Simulation summary

[r²SCAN+U] Cs3Mn3V4O16 [P-1]: volume per atom = 16.8 Å³ per atom; vs experiment: volume = 16.60 Å³/atom (diffraction)
[r2SCAN] W₂CoNi₆ [C2/m]: volume per atom = 11.6 Å³ per atom
[r2SCAN] Ba₂Pd₃PtSb₄ [P4̄m2]: volume per atom = 24.5 Å³ per atom
[r2SCAN] TaCr₃Ga₂C₂ [P3m1]: volume per atom = 12.6 Å³ per atom
[r²SCAN+rVV10] HfTaTe₄ [P2/m]: volume per atom = 29.5 Å³ per atom
[r²SCAN+rVV10] Ta3Te4Se2 [P3m1]: volume per atom = 26.5 Å³ per atom
[r2SCAN] LaCo₂SnSb [P4/nmm]: volume per atom = 20.0 Å³ per atom
[r2SCAN] SrAu₂Ge [Cmcm]: volume per atom = 22.0 Å³ per atom